First-principles data

[PET-OMat-S (machine-learned potential)] Ti₂ZrVGe₂ (space group P4̄m2), -1.5% biaxial strain in the (001) plane, other dimensions held: lowest optical phonon at the zone centre (negative if imaginary) = 108.2 cm⁻¹
[DFT-r2SCAN] HfSiO₄ (space group I4₁/amd): lowest optical phonon at the zone centre (negative if imaginary) = 144.5 cm⁻¹, mean lattice thermal conductivity at 300 K = 20.03 W/(m K), lattice thermal conductivity across the c axis at 300 K = 19.41 W/(m K), lattice thermal conductivity along the c axis at 300 K = 21.27 W/(m K), mean lattice thermal conductivity at 300 K with a single isotope of each element = 20.17 W/(m K); vs observed: thermal conductivity 13.3 W/(m K) (polycrystal, 97.6% dense, 303 K, laser flash and hot disk), thermal conductivity 11 W/(m K) (polycrystal, 295 K)
[MACE-MPA-0 (machine-learned potential)] ScNi₄Cu (space group F4̄3m), at 4 GPa: lowest optical phonon at the zone centre (negative if imaginary) = 106.0 cm⁻¹
[DFT-HSE06] CrCoGe (space group P63/mmc): lowest optical phonon at the zone centre (negative if imaginary) = 81.43 cm⁻¹
[CHGNet 0.3.0 (machine-learned potential)] Pb2TiNbO6 (space group P4/mmm): lowest optical phonon at the zone centre (negative if imaginary) = -121.7 cm⁻¹
[PET-OMat-S (machine-learned potential)] Ti₂WC₂ (space group R3m): lowest optical phonon at the zone centre (negative if imaginary) = 131.2 cm⁻¹
[DFT-PBEsol] RuNi₂Ge₃ (space group P4/mmm): lowest optical phonon at the zone centre (negative if imaginary) = 77.41 cm⁻¹
[SevenNet-0 (machine-learned potential)] BeHg₃Te₄ (space group P3m1): lowest optical phonon at the zone centre (negative if imaginary) = 14.62 cm⁻¹
[DFT-PBEsol] SnSi₇ (space group I4̄2m), at 4 GPa: lowest optical phonon at the zone centre (negative if imaginary) = 89.79 cm⁻¹, mean lattice thermal conductivity at 300 K = 31.48 W/(m K), lattice thermal conductivity across the c axis at 300 K = 33.66 W/(m K), lattice thermal conductivity along the c axis at 300 K = 27.12 W/(m K), mean lattice thermal conductivity at 300 K with a single isotope of each element = 33.68 W/(m K)
[DFT-PBEsol] Ga2Al3N5 (space group R3m), at 6 GPa: lowest optical phonon at the zone centre (negative if imaginary) = 93.37 cm⁻¹, mean lattice thermal conductivity at 300 K = 139.2 W/(m K), lattice thermal conductivity across the c axis at 300 K = 169.5 W/(m K), mean lattice thermal conductivity at 300 K with a single isotope of each element = 149.6 W/(m K)
[DFT-r2SCAN] TiNb₂Si₂C₅ (space group R3m), on the lattice of HfNb2Si2C5: lowest optical phonon at the zone centre (negative if imaginary) = 71.70 cm⁻¹
[rVV10] Zr₂IClBr₄ (space group Pm): lowest optical phonon at the zone centre (negative if imaginary) = 47.47 cm⁻¹